Simulation summary

Mo3 Ti2 in R-3m, (11-20) slab, film 13.2 angstroms in thickness / r2SCAN meta-GGA / work function φ: 4.63 eV
O4 Sn1 Sr2 in Cmce, point defect Ge_Sn, 1 out of 4 / r2SCAN meta-GGA / computed largest Eg near the Fermi energy: 3.563 eV / computed electronic gap between occupied and empty levels: 3.563 eV; vs measured: undoped O4 Sn1 Sr2 (Cmce): optical gap = 4.6 eV (roughly, at an unstated temperature, by optical absorption)
Bi1 Cu4 Sn3 in Pmm2 / vdW-DF-cx / V/N: 19.6 Å^3/atom
Ba2CdBi2 in Cmc21 / DFT (PBEsol) / lowest zone-center optical phonon frequency (negative if imaginary): 38.84 cm⁻¹
SC16 GaAs in Pa-3, (001) surface, 3.5 Å film / PET-OMat-S (machine-learned potential) / γ_surf: 0.25 J/m2; vs measured: GaAs (zinc-blende, F-43m): surface energy = 0.86 J/m² ((110) face)
CaO4 in P2/m, (110) surface, 9.1 Å film / r2SCAN meta-GGA / work function φ: 5.35 eV
ordered GeSe0.5Te0.5 in R3m / GW (G0W0 from r2SCAN) / computed band gap Eg: 0.58 eV
Mn1 Sb2 Te4 in P-1, point defect Cu_Mn (site 2 of 2), 1 out of 4 / r2SCAN0 (remark: not the ground state; doubtful: the moment doesn't fit the electron count, so bands are partly filled on this k-mesh) / computed largest Eg near the Fermi energy: 0.882 eV / computed electronic gap between occupied and empty levels: 0.000 eV / net spin magnetization integrated over the cell: 14.5 μ_B / maximum local spin moment: 4.697 μ_B
BaYNO in Pca21, (100) surface, 10.7 Å film / mBEEF (remark: doubtful: it includes the strain energy of another functional's geometry) / γ_surf: 0.81 J/m2
Hf1 S1 Se3 Sn1, point defect V_Se[0] (site 2 of 3) in a sheet, 24-atom simulation cell / MS1 / EA: 4.89 eV
O1 Po1 Sr2 in P4/nmm / DFT (PBEsol) / Debye temperature from elastic wave velocities: 205.4 K
Cu1 Pd1 Sn1 in I4/mmm, point defect Cu_Sn[0], 30-atom cell, chemical potentials of the pure elements / DFT (PBEsol) / E_form: 1.49 eV
Pt2 Te1 in P6_3/mmc, (0001) slab, film 4.3 angstroms in thickness / mBEEF / computed band gap Eg: 0.00 eV
hexagonal Fe3Sn, point defect Cr_Fe, 1 out of 18 / r2SCAN meta-GGA / ΔE_sub: 0.79 eV
La2 Mg5 Y1 in I4/mmm / r2SCAN meta-GGA / cell parameter a: 5.224 Å / lattice parameter c: 16.42 Å / ρ: 3.617 g/cm3 / mean nearest-neighbor separation: 3.226 Å / min. internuclear distance: 3.186 Å
ScTiN in Pnma, (100) surface, 10.6 Å film / r2SCAN+D3(BJ) (remark: doubtful: the cells may differ in a second way, such as a distortion that only some of them made, so their differences needn't come from the stated change) / γ_surf: 2.14 J/m2
ordered Ba2.5Sr0.5Mg2 in P4/mmm, point defect Ca_Ba (4-fold site), 1 out of 20 / DFT (PBEsol) / average DOS within approximately ±0.4 eV of the Fermi level: 1.066 states/eV per atom
I1 N1 U1 in P4/nmm, two-dimensional (2D) nanosheet, 2L / HSE06+D3(BJ) (remark: doubtful) / computed band gap Eg: 1.09 eV
MgNi6As2P2 in Amm2 / MACE-MPA-0 (machine-learned potential) / V/N: 12.7 Å^3/atom
Mg1 P1 Pd3 in P2_1/m, (010) slab, film 3.9 angstroms in thickness / HSE06 hybrid DFT / work function φ: 4.45 eV
PbFCl-type ZrOS / HSE06+D3 / cell parameter a: 3.568 Å / lattice parameter c: 6.326 Å / ρ: 5.742 g/cm3 / mean nearest-neighbor separation: 2.358 Å / avg. distance from S to its 12 NNs: 2.881 Å; vs measured: ZrOS (phase not stated): density = 4.87 g/cm³
Si2 Ti1 W1 in Pmn2_1, (100) slab, film 4.0 angstroms in thickness / r2SCAN meta-GGA / average DOS within approximately ±0.2 eV of the Fermi level: 0.809 states/eV per atom
Ge1 Hf1 O4 in P4/nbm, point defect V_Ge[0], 48-atom simulation cell / SOGGA11 / computed largest Eg near the Fermi energy: 4.278 eV / computed electronic gap between occupied and empty levels: 0.000 eV
S6 Se2 Sn3 V1 in Cm, point defect Se_Sn[0] (next to 4 S and 2 Se), 24-atom cell, chemical potentials of the pure elements / PET-OMat-S (machine-learned potential) / E_form: 1.74 eV
Co2 Pt1 Si2, slab model of the (100) surface, ~13 Å thick, indexed on the ordered crystal's axes / OFR2 / average DOS within approximately ±0.2 eV of the Fermi level: 0.741 states/eV per atom
Mg4Pd6BiSb in C2/m / r2SCAN meta-GGA / formation energy per atom: -0.60 eV per atom
Nb1 Pd2 Si2 W1 in P2_1/m / r2SCAN+SOC / computed band gap Eg: 0.00 eV
Hf3 N8 Sc4 Zr1 in R-3m, point defect C_N (next to 2 Hf, 3 Sc and 1 Zr), 1 out of 16 / SevenNet-0 (machine-learned potential) / ΔE_sub: 1.86 eV
tetragonal SrTiO3 in I4/mcm, Bi substituting for Sr, 25% Bi / optB88-vdW / computed largest Eg near the Fermi energy: 2.386 eV / computed electronic gap between occupied and empty levels: 0.000 eV; vs measured: undoped SrTiO3 (perovskite, I4/mcm): band gap = 3.26 eV (single crystal, 3 K, optical absorption)
Ga2Al3PSb2As2 in C2 / LAK / hole eff. mass (directional harmonic avg.): 0.238 m_0
Ce1 Cs1 S2 in R-3m / r2SCAN meta-GGA / maximum local spin moment: 0.918 μ_B
Cu2 Ti1, slab model of the (10-10) surface, ca. 7 Å thick, outermost copper exchanged for silver / HSE06 hybrid DFT / average DOS within approximately ±0.2 eV of the Fermi level: 0.787 states/eV per atom